DFT results

Compound	Space group	System	Method	Remark	V/N [Å^3/atom]	experimental value
Ta$_2$TiWN$_2$	P2$_1$/m, no. 11	-	GGA-PBEsol	-	12.3	-
MgCd$_2$Se$_3$	P3m1, no. 156	-	PBEsol+D3	-	27.0	-
Ag$_2$Zn$_2$AlGaSe$_6$	P1, no. 1	-1.5% uniaxial strain along [010]	GGA-PBEsol	-	23.5	-
In$_4$GaN$_2$As$_3$	Cm, no. 8	-	r²SCAN	-	21.3	-
Ag2GaBSe4	Ama2	-	GGA-PBEsol	-	21.8	-
RuAu3Al4	P4/mmm	-	GGA-PBEsol	-	15.1	-
Zr2Nb2Ge3	C2/m	-	r2SCAN+rVV10	-	18.3	-
CdHgSTe	P3m1, no. 156	+1.5% biaxial strain in the (11-20) plane	LDA	-	29.4	-
C$_{10}$H$_{10}$Cl$_2$CdN$_6$O$_2$	P-1, no. 2	+1.2% biaxial strain in the (001) plane	r2SCAN+D3(BJ)	-	10.8	-
SO$_2$	P4$_2$/mbc, no. 135	-	r2SCAN+D3(BJ)	-	13.7	SO2 (Aea2): volume = 18.45 Å³/atom (143 K, diffraction)
NaHoO$_2$	R-3m, no. 166	-	r²SCAN	-	13.7	-
Zr3NbAl2C2	P3m1	-	r²SCAN	-	16.6	-
Ti2Co3Cu	R-3m	-	mBEEF	doubtful	12.8	-
AgCuIn	P-6m2, no. 187	-	PET-MAD-S 1.6 (machine-learned potential)	-	17.1	-
Cu$_2$CdSnS$_2$Se$_2$	P1, no. 1	P1 order with 67% unlike pairs	r²SCAN	-	22.8	-
MgTaIr$_2$	P4/mmm, no. 123	-	r²SCAN	-	15.7	-
MgY$_2$SnO$_6$	P-6m2, no. 187	-	r²SCAN	-	13.4	-
Rh$_2$CoAl$_3$	P4/mmm, no. 123	-	PET-OMat-S (machine-learned potential)	-	12.9	-
CdHg$_3$Zn$_4$Te$_8$	P3m1, no. 156	-	GGA-PBEsol	-	31.1	-
NbTi$_2$SSe$_5$	P3m1, no. 156	+2% biaxial strain in the (0001) plane	rev-vdW-DF2	-	21.7	-
TaWV$_2$S$_8$	Pmm2, no. 25	no spin	rev-vdW-DF2	-	17.9	-
Na$_2$La$_2$BiCl$_5$	I4/mmm, no. 139	-	r2SCAN+D3(BJ)	-	34.4	-
CaHgGe	P6$_3$/mmc, no. 194	-	r²SCAN	-	24.4	-
TiAu$_4$	I4/m, no. 87	-	HSE06	-	16.9	-
C$_8$H$_5$ClN$_4$	P-1, no. 2	at 3 GPa	SevenNet-l3i5+D3(BJ) (machine-learned potential)	-	9.1	-
BaV$_3$O$_8$	C2/m, no. 12	+1% biaxial strain in the (001) plane	r²SCAN	-	15.3	-
NiCo6Ge	P-6m2	-0.75% biaxial strain in the (0001) plane	r²SCAN	-	10.9	-
Ni$_5$In$_2$	Cccm, no. 66	+1.5% biaxial strain in the (001) plane	PET-OMat-S (machine-learned potential)	-	13.9	-
Pb2As2S3Po2	P-3m1	-	rVV10	-	27.8	-
H-type La$_2$Si$_2$O$_7$	-	-1.5% uniaxial strain along [010]	PET-MAD-S 1.6 (machine-learned potential)	-	13.0	unstrained La2Si2O7 (P-1): volume = 13.17 Å³/atom (diffraction)
SnAu2Cl8	P-1	-	rev-vdW-DF2	-	25.3	-
Ba$_2$CuF$_6$	I4/mmm, no. 139	-	LDA	doubtful	13.6	Ba2CuF6 (Cmce): volume = 15.09 Å³/atom (diffraction)